crystal, symmetry, expt., theory, atomic volume [Å³/atom]
NaLiAs2S4, P1, -, r2SCAN, 21.8
MgPt5P, P4/mmm, -, r2SCAN, 15.2
Cu5O2(AsO4)2, P-1, -, r2SCAN+U, 11.9
Mn2Fe3Al4, I4/mmm, -, r2SCAN, 12.9
LaNi2Si, R-3m, "volume 17.63 Å³/atom (293 K, diffraction)", r2SCAN, 17.4
skippenite (Bi2TeSe2), -, volume 29.43 Å³/atom (diffraction), optB86b-vdW, 30.8
Na2Pb3S4, C2/m, -, HSE06+D3, 25.2
Ca4AgIn12, Im-3m, -, r2SCAN, 25.7
Rb2SiS3, C2/m, "volume 29.48 Å³/atom (296 K, diffraction)", r2SCAN, 30.0
B20 nickel monosilicide, -, NiSi (Pnma): volume 12.10 Å³/atom (diffraction), PBEsol, 11.2
CdGa2SnO6, R3, -, r2SCAN, 11.1
Sc7AsS5, Cmcm, -, r2SCAN+rVV10, 18.3
LiIrIn2, Fm-3m, volume 16.88 Å³/atom (diffraction), r2SCAN, 17.0
Ni5GaAl2, Cmmm, -, r2SCAN, 11.4
Zr4GeTe5, C2/m, -, r2SCAN+rVV10, 27.4
Hf3Tc2Pt, P4/mmm, -, r2SCAN, 17.5